Computed values

Crystal & Space group & System & Functional & Remark & Result & expt. \\
\hline
GaAl₂NP₂ & I4̄m2 & - & PBE+D3 & - & V/N 16.4 Å3/atom & - \\
SnSb7 & R3m & - & DFT-LDA & - & lowest Γ-point phonon frequency excluding acoustic modes (imaginary reported as negative) 40.50 cm⁻¹ & - \\
Mg₂Cd₄ZnS₇ & R3̄m & +2% equibiaxial strain in (0001) & GGA-PBE & - & E_strained − E_unstrained 6.431 meV per atom; average in-plane stress (tensile positive) 2.598 GPa & - \\
CaMgSi & P4/nmm & using the BaMgSi cell parameters & PET-OMAD-S (machine-learned potential) & - & bulk modulus B0 19 GPa & - \\
ordered PbSe₀.₈Te₀.₂ & C2/m & at 0.5 GPa & GGA-PBEsol & - & V/N 29.1 Å3/atom & - \\
Ta₅NbN₆ & Imm2 & +1.6% equibiaxial strain in (001) & GGA-PBE & - & V/N 11.8 Å3/atom & - \\
Li2O & Fm-3m & -1% biaxial strain in the (111) plane & GGA-PBE & without LO-TO splitting & maximum zone-center phonon frequency (no LO-TO splitting) 535 cm⁻¹ & unstrained Li2O (antifluorite, Fm-3m): highest zone-centre phonon = 520 cm⁻¹ (powder, Raman spectroscopy) \\
CO₂ & P3₂21 & at 7.5 GPa & HSE06@PBE & - & calculated smallest direct gap 8.966 eV & - \\